Simulation summary

Calculations on BaMnAsF [No. 129] with r2SCAN yield a mean atomic volume of 21.9 Å3/atom.
With BEEF-vdW against the same mixture, we obtain for Sc2Ni2Sn [P4/mbm] (compare: mixture) a BEEF-vdW energy relative to the mixture of competing phases of -35 meV per atom.
Calculations on Ag<sub>4</sub>Mg<sub>2</sub>Ni<sub>3</sub>O<sub>8</sub> [No. 10] with r2SCAN yield a density of 6.65 g/cm3, an E<sub>compound</sub> − E<sub>competing</sub> phases of 47 meV per atom, a cohesive energy E<sub>c</sub> of 4.26 eV per atom and a N(E<sub>F</sub>) of 0.18 per eV per atom.
Calculations on Cs5CoCl4F4 [Cmmm] with r2SCAN yield a density of 3.78 g/cm3, an E<sub>compound</sub> − E<sub>competing</sub> phases of 29 meV per atom and a cohesive energy E<sub>c</sub> of 3.55 eV per atom.
With PBE, we obtain for Y<sub>3</sub>InN [No. 221] a formation energy of -1.03 eV per atom.
Calculations on ScNbNiC3 [P4/nmm] with r2SCAN yield a mean atomic volume of 10.4 Å3/atom.
Calculations on MgFeO(AsO<sub>4</sub>) [No. 15] with PBE+U yield a formation energy of -1.97 eV per atom.
Calculations on Na<sub>5</sub>NiS<sub>4</sub> [No. 121] with r2SCAN+rVV10 yield a maximum magnetic moment on an individual atom of 1.62 Bohr magnetons, a saturation magnetic polarisation J<sub>s</sub> of 0.00 T and an energy advantage of parallel spin alignment over the best alternative arrangement of -16 meV per magnetic atom.
Calculations on VBr<sub>3</sub> [No. 12] with r2SCAN+U (remark: the magnetic order is undecided) yield a total magnetic moment per atom of 0.50 Bohr magnetons per atom.
With r2SCAN linear response, we obtain for LaAc<sub>3</sub>Fe<sub>4</sub>O<sub>12</sub> [No. 155] an energy width of the spin-wave dispersion from a linear-response (LR) calculation of 109 meV, a θ<sub>CW</sub> (linear response) of -871 K and a magnon velocity v<sub>m</sub> calculated by the linear-response method of 38.8 km/s.
With r2SCAN+U, we obtain for Rb<sub>2</sub>Fe<sub>2</sub>O<sub>5</sub> [No. 199] a density of 3.68 g/cm3 and an E<sub>compound</sub> − E<sub>competing</sub> phases of 206 meV per atom.
Calculations on ThUHg<sub>6</sub> [No. 164] with PBE yield a calculated energy band gap of 0.00 eV.
Calculations on cubic perovskite RbSnBr<sub>3</sub> with HSEsol yield a calculated energy band gap of 0.59 eV.
Calculations on BaTiS<sub>3</sub> [No. 186] with HSEsol yield a calculated smallest direct band-gap energy E<sub>g</sub>,dir of 0.58 eV, a density of 4.18 g/cm3 and an E<sub>compound</sub> − E<sub>competing</sub> phases of 7 meV per atom. As measured, BaTiS3 (hexagonal room-temperature phase, P63cm) has a band gap of 0.3 eV (300 K, scanning tunnelling spectroscopy).
Calculations on LaCoO3 [Pm-3m] with r2SCAN+U yield a mean atomic volume of 11.4 Å3/atom. As measured, LaCoO3 (C2/c) has a volume of 11.11 Å³/atom (diffraction).
With r2SCAN+rVV10, we obtain for CsAlCl<sub>4</sub> [No. 85] a density of 2.87 g/cm3, an E<sub>compound</sub> − E<sub>competing</sub> phases of -47 meV per atom and a cohesive energy E<sub>c</sub> of 3.77 eV per atom.
With PBE, we obtain for LiClO<sub>4</sub> [No. 216] a density of 1.45 g/cm3, an E<sub>compound</sub> − E<sub>competing</sub> phases of 76 meV per atom and a cohesive energy E<sub>c</sub> of 3.14 eV per atom. Experiment gives LiClO4 (orthorhombic, Pnma) a density of 2.428 g/cm³.
Calculations on La<sub>2</sub>Mn<sub>2</sub>SiO<sub>7</sub> [No. 113] with r2SCAN yield a maximum magnetic moment on an individual atom of 3.58 Bohr magnetons, a saturation magnetic polarisation J<sub>s</sub> of 0.00 T and an energy advantage of parallel spin alignment over the best alternative arrangement of -146 meV per magnetic atom.
Calculations on CsNiO2 [Cmce] with r2SCAN+U yield a density of 4.53 g/cm3 and an E<sub>compound</sub> − E<sub>competing</sub> phases of 50 meV per atom.
Calculations on K<sub>2</sub>Np<sub>3</sub>O<sub>10</sub> [No. 139] with r2SCAN yield a formation energy of -2.78 eV per atom.
With PBE, we obtain for Ca<sub>2</sub>NiMnO<sub>6</sub> [No. 14] a maximum magnetic moment on an individual atom of 2.24 Bohr magnetons, a saturation magnetic polarisation J<sub>s</sub> of 0.33 T and an energy advantage of parallel spin alignment over the best alternative arrangement of 1 meV per magnetic atom.
Calculations on Yb<sub>2</sub>VO<sub>4</sub> [No. 14] with r2SCAN+U yield a density of 9.30 g/cm3, an E<sub>compound</sub> − E<sub>competing</sub> phases of 21 meV per atom and a N(E<sub>F</sub>) of 1.06 per eV per atom.
Calculations on rutile TiO2 [P42/mnm] with r2SCAN+U yield a density of 4.23 g/cm3 and an E<sub>compound</sub> − E<sub>competing</sub> phases of 8 meV per atom. Measurements on it find a density of 4.25 g/cm³ (rutile, from X-ray cell).
Calculations on As4KZn2 [I4/mmm] with r2SCAN yield a mean atomic volume of 24.9 Å3/atom.
With r2SCAN, we obtain for Zr<sub>5</sub>ZnIn<sub>3</sub> [No. 193] a total magnetic moment per atom of 0.00 Bohr magnetons per atom.
Calculations on LaHfSbO<sub>6</sub> [No. 163] with PBE yield a density of 6.69 g/cm3, an E<sub>compound</sub> − E<sub>competing</sub> phases of 26 meV per atom and a cohesive energy E<sub>c</sub> of 6.25 eV per atom.
Calculations on PbBiO<sub>2</sub>I [No. 129] with HSE06 yield a total magnetic moment per atom of 0.00 Bohr magnetons per atom.
With r2SCAN, we obtain for LiPO<sub>3</sub> [No. 20] an electronic dielectric permittivity ε<sub>el</sub> (r2SCAN meta-GGA) of 2.29.
Calculations on SrPtF<sub>6</sub> [No. 148] with r2SCAN yield a shear modulus μ of 8 GPa and a Young's modulus E of 20 GPa.
With G0W0 from r2SCAN, before the exciton, we obtain for LaI<sub>3</sub> [No. 63] a calculated QP gap E<sub>g</sub> (G₀W₀, no e–h interaction) of 3.70 eV.
With r2SCAN, we obtain for AgAl<sub>3</sub>As<sub>2</sub>Se<sub>2</sub> [No. 115] a density of 4.33 g/cm3, an E<sub>compound</sub> − E<sub>competing</sub> phases of 18 meV per atom and a cohesive energy E<sub>c</sub> of 3.72 eV per atom.
With r2SCAN+rVV10, we obtain for GdMg [No. 123] a shear modulus μ of 25 GPa and a Young's modulus E of 63 GPa.